Computed values

Y3ZnGa3 in C2/m by DFT-r2SCAN → modulus of elasticity in shear 53.8 GPa, Young's modulus E 130 GPa, ν 0.21, theoretical density 5.82 g/cm3, bulk modulus (K) 75.6 GPa, AU 0.14
ZnAg3Ca2 in Cm, no. 8 by DFT-r2SCAN → modulus of elasticity in shear 19.2 GPa, Young's modulus E 51.5 GPa, ν 0.34, theoretical density 5.79 g/cm3, bulk modulus (K) 53.7 GPa, AU 0.35
Ba3Ca2Si2N6 in C2/c by DFT-r2SCAN → modulus of elasticity in shear 35.6 GPa, Young's modulus E 93.4 GPa, ν 0.31, theoretical density 4.69 g/cm3, bulk modulus (K) 82.6 GPa, AU 0.59
InCuS2 in Pnma, no. 62 by DFT-r2SCAN → modulus of elasticity in shear 30.0 GPa, Young's modulus E 79.7 GPa, ν 0.33, theoretical density 5.15 g/cm3, bulk modulus (K) 76.8 GPa, AU 0.23 [lab value: InCuS2 (I-42d): bulk modulus = 75 GPa; InCuS2 (chalcopyrite, I-42d): density = 4.74 g/cm³ (298 K)]
Ga3CoY in Pm-3m, no. 221 by DFT-r2SCAN → modulus of elasticity in shear 60.4 GPa, Young's modulus E 150 GPa, ν 0.24, theoretical density 7.13 g/cm3, bulk modulus (K) 96.6 GPa, AU 0.02
ordered CaSe0.25S0.75 in P4/mmm, no. 123 by DFT-r2SCAN → modulus of elasticity in shear 41.2 GPa, Young's modulus E 100 GPa, ν 0.22, theoretical density 2.92 g/cm3, bulk modulus (K) 58.6 GPa, AU 0.25
Y2Ca3Sb3O14 in C2/m, no. 12 by DFT-r2SCAN → modulus of elasticity in shear 83.6 GPa, Young's modulus E 211 GPa, ν 0.26, theoretical density 5.13 g/cm3, bulk modulus (K) 143 GPa, AU 0.23
KVH2P2O6 in Cmc21, no. 36 by r2SCAN+U → modulus of elasticity in shear 29.5 GPa, Young's modulus E 75.2 GPa, ν 0.27, theoretical density 2.75 g/cm3, bulk modulus (K) 42.1 GPa, AU 3.2
Mn2ZnIn in P4/mmm by DFT-r2SCAN → modulus of elasticity in shear 45.8 GPa, Young's modulus E 115 GPa, ν 0.26, theoretical density 7.34 g/cm3, bulk modulus (K) 79.4 GPa, AU 1.2
Au9Pt2Pd in P4/mmm, no. 123 by DFT-r2SCAN → modulus of elasticity in shear 21.5 GPa, Young's modulus E 61.8 GPa, ν 0.44, theoretical density 18.6 g/cm3, bulk modulus (K) 171 GPa, AU 0.81
BiInCoLa2 in P4/mmm, no. 123 by r2SCAN+rVV10 → modulus of elasticity in shear 30.9 GPa, Young's modulus E 79.9 GPa, ν 0.29, theoretical density 8.10 g/cm3, bulk modulus (K) 62.3 GPa, AU 1.2
NiMoSrP2 in I-4m2, no. 119 by DFT-r2SCAN → modulus of elasticity in shear 42.6 GPa, Young's modulus E 110 GPa, ν 0.29, theoretical density 5.44 g/cm3, bulk modulus (K) 82.8 GPa, AU 1.3
Cu6AlSi in P4/mmm by DFT-r2SCAN → modulus of elasticity in shear 63.7 GPa, Young's modulus E 169 GPa, ν 0.32, theoretical density 7.66 g/cm3, bulk modulus (K) 160 GPa, AU 1.4
Mg2Mn3O8 in P63mc by r2SCAN+U → modulus of elasticity in shear 74.0 GPa, Young's modulus E 192 GPa, ν 0.30, theoretical density 4.28 g/cm3, bulk modulus (K) 152 GPa, AU 0.59
BiIn2Te in R-3m, no. 166 by r2SCAN+rVV10 → modulus of elasticity in shear 20.4 GPa, Young's modulus E 54.1 GPa, ν 0.32, theoretical density 7.90 g/cm3, bulk modulus (K) 50.9 GPa, AU 1.1
RhY2Ge2 in C2/m, no. 12 by DFT-r2SCAN → modulus of elasticity in shear 56.5 GPa, Young's modulus E 143 GPa, ν 0.27, theoretical density 6.86 g/cm3, bulk modulus (K) 101 GPa, AU 0.12